Calculated properties

PbFCl-type calcium hydride chloride by G0W0@r²SCAN (without spin-orbit coupling, for such light atoms) => theoretical least direct gap by G0W0 with spin-orbit coupling 6.40 eV, theoretical excess of the least direct gap over the band gap by G0W0 with spin-orbit coupling 0.00 eV
Sn2Ca (P63mc, hexagonal) by PBEsol => resistivity at 300 K 48.2 μΩ cm
Ra2SrI6 (P-3m1) by r²SCAN+rVV10 => static dielectric constant 8.0
Pd2PrH2 (P6/mmm, hexagonal) by PBEsol, harmonic => mean force constant of H by PBEsol 49 N/m
Ga3In6Ir2Ba (P6/mmm, hexagonal) by PBEsol => phonon-limited resistivity at 300 K along the best direction 23.27 μΩ cm, ratio of the highest to the lowest resistivity by direction 1.27, phonon-limited resistivity at 77 K by Ziman's formula 5.48 μΩ cm, rise of the phonon-limited resistivity with temperature at 300 K 0.347 % per K, Drude lifetime of the electrons at 300 K 19.0 fs, plasma energy in PBEsol 3.08 eV
NbO2F (P4/mmm) by HSE06 => theoretical band gap 2.38 eV [lab value: NbO2F (alloy, Pm-3m): band gap = 3.1 eV (diffuse reflectance)]
Sm3Ga5SnO14 (P3) by r2SCAN => shear modulus 50 GPa, Young's modulus 135 GPa
LiAlS2 (I-42d) by r2SCAN => density 2.06 g/cm³, energy above competing phases -87 meV/atom, cohesive energy 4.24 eV/atom
SnPd2Mg (Fm-3m, cubic) by PBEsol => density 8.98 g/cm³, states at Fermi level 0.35 per eV per atom
Zr2AsTe2 (R-3m, rhombohedral) by r²SCAN, for the best-conducting or the mean polarisation => energy of the lowest plasmon for the best-conducting or the mean polarisation 18.05 eV
ZnZrS2Cl2 (P-3m1) by r²SCAN+D4 => electron effective mass 0.74 m_e
KFeSe2 (C2/c) by r²SCAN+rVV10 => theoretical least direct gap 1.21 eV
NaCl-type yttrium monosulphide by PBEsol => logarithmic mean energy of the phonons that couple 15.9 meV, London penetration depth without defects 36 nm, coherence length without defects 305 nm, spread of the superconducting gap over the Fermi surface 60 %, product of λ and the phonons' mean square energy 230 meV²
ZnLaBO4 (I-4, tetragonal) by r2SCAN => theoretical least direct gap 4.51 eV
samarium orthovanadate (Ia-3d, cubic) by r2SCAN (remark: without LO-TO splitting) => highest zone-center phonon 951 cm-1 [lab value: SmVO4 (I41/amd): highest zone-centre phonon = 877 cm⁻¹ (Raman)]
Pb2K2Ge2O7 (P-3, trigonal) by HSE06 => magnetic moment 0.00 μB/atom